Calculated properties

rhombohedral Ca3SiO5 in R3m | r²SCAN | volume 13.6 Å3/atom; vs measured: volume = 13.10 Å³/atom (diffraction)
CsLaSeTe in #160 | optB88-vdW | volume 39.4 Å3/atom
CuCdAlS3 in #8 | optB88-vdW+U | volume 20.9 Å3/atom
Cd2Mn2SeTe3 in #156 | HSE03 (remark: not the ground state) | volume 32.4 Å3/atom
B2 LiPd, +2% biaxial strain in the (111) plane | r²SCAN | volume 13.3 Å3/atom; vs measured: unstrained LiPd (Pm-3m): volume = 13.19 Å³/atom (diffraction)
In8PAs5Sb2 in #160 | GFN1-xTB (tight binding) | volume 29.4 Å3/atom
ScIrRhAl in #119 | r²SCAN | volume 14.9 Å3/atom
RuB in #109 | BEEF-vdW | volume 10.3 Å3/atom
Ga2S2Te in #9, -1.5% uniaxial strain along [100] | r2SCAN+SOC | volume 25.9 Å3/atom
Rh2O3(II)-type In2O3 | r2SCAN+D3(BJ)+SOC | volume 12.2 Å3/atom; vs measured: In2O3 (R-3c): volume = 12.61 Å³/atom (diffraction)
Sr2Cu2Zn in #71 | r²SCAN | volume 24.8 Å3/atom
Ca2CuBi in #71 | PET-OMat-S (machine-learned potential) | volume 27.1 Å3/atom
In3BN4 in #215, at 6 GPa | PET-OMat-S (machine-learned potential) | volume 12.4 Å3/atom
V2MoCr in #225 | MACE-MPA-0 (machine-learned potential) | volume 13.5 Å3/atom
ZnPbF6 in R-3, +3% uniaxial strain along [1-100] | r²SCAN | volume 14.1 Å3/atom; vs measured: unstrained ZnPbF6 (R-3): volume = 13.86 Å³/atom (diffraction)
L12 VPt3, -1.5% uniaxial strain along [001] | GAM | volume 15.1 Å3/atom; vs measured: unstrained VPt3 (Pm-3m): volume = 14.59 Å³/atom (diffraction)
Li2CdSiSe2Te2 in #5 | r²SCAN | volume 27.0 Å3/atom
Ag2BrCl3 in #6 | rVV10 | volume 25.3 Å3/atom
CdHg3ZnSe5 in #44, at 8 GPa | r²SCAN | volume 24.9 Å3/atom
Cs2KInBr4 in #10 | GGA-PBEsol | volume 40.2 Å3/atom
HfMoSe2Te2 in P-6m2 | rVV10 | volume 25.7 Å3/atom
La6Al2CO in #225 | DFT-LDA | volume 25.2 Å3/atom
SrPt2Al9 in #191 | PET-OMat-S (machine-learned potential) | volume 19.4 Å3/atom
Fe2O5 in #12 | HSE (remark: not the ground state; doubtful) | volume 10.7 Å3/atom